Computed values

* TiPd3 (space group I4/mmm, tetragonal): HSE06 theoretical band gap 0.0 eV
* Sr2Zn6Ga3 (10-10) (space group P-62m, hexagonal), 13.3 Å film: HSE06 theoretical band gap 0.0 eV
* Sc5Bi (100) (space group Cmmm, orthorhombic), 4.5 Å film: HSE06 theoretical band gap 0.0 eV
* SrZn2P2 (space group P-3m1), (11-20) surface, 4.0 Å film: HLE16 theoretical band gap 2.4 eV; vs expt.: SrZn2P2 (P-3m1): optical gap = 1.7 eV (an indirect gap, at an unstated temperature, from a diffuse-reflectance Tauc plot, on a powder)